First-principles data

Q: What does PBEsol+SOC give for Mg2MoInO6 in R3 (+2% biaxial strain in the (0001) plane)?
A: The largest spin moment on one atom is 0.768 μB and the largest orbital moment on one atom, in size is 0.094 μB.

Task: estimate the r²SCAN result for TlCrIO6 in C2 (spins parallel).
Answer: largest spin moment on one atom 2.036 μB

Q: What does HISS give for BaGd2S3 in C2/m?
A: The largest spin moment on one atom is 7.125 μB.

Task: estimate the HSE06+D3(BJ) result for beta-O in R-3m.
Answer: largest spin moment on one atom 0.645 μB

Task: estimate the HSE result for CaNi3SiGe3O12 in R-3.
Answer: largest spin moment on one atom 1.729 μB

Q: What does HSE06+D3(BJ) give for WV2S2Se4 in P3m1?
A: The largest spin moment on one atom is 1.238 μB.

Task: estimate the HSE result for RbNaMnH6 in F-43m.
Answer: largest spin moment on one atom 3.236 μB

Task: estimate the DD-RSH-CAM result for BaSrCrNbO6 in F-43m (spins ferromagnetic).
Answer: largest spin moment on one atom 2.901 μB

Task: estimate the r²SCAN result for Y2MnS4 in Cmc21 (spins alternating (001) planes).
Answer: largest spin moment on one atom 4.371 μB

Task: estimate the HISS result for NpO2F2 in R-3m (+2% uniaxial strain along [11-20]).
Answer: largest spin moment on one atom 0.822 μB

Q: What does HSE give for CdCoAl4O8 in F-43m (on the lattice of CoCuAl4O8)?
A: The largest spin moment on one atom is 2.683 μB.

Q: What does HSE12 give for Ba2LuRuO6 in Fm-3m (started as R-3) (remark: not the ground state)?
A: The largest spin moment on one atom is 2.194 μB.
Experiment gives it an ordered moment of 2.06 μB (for Ru, by neutron diffraction).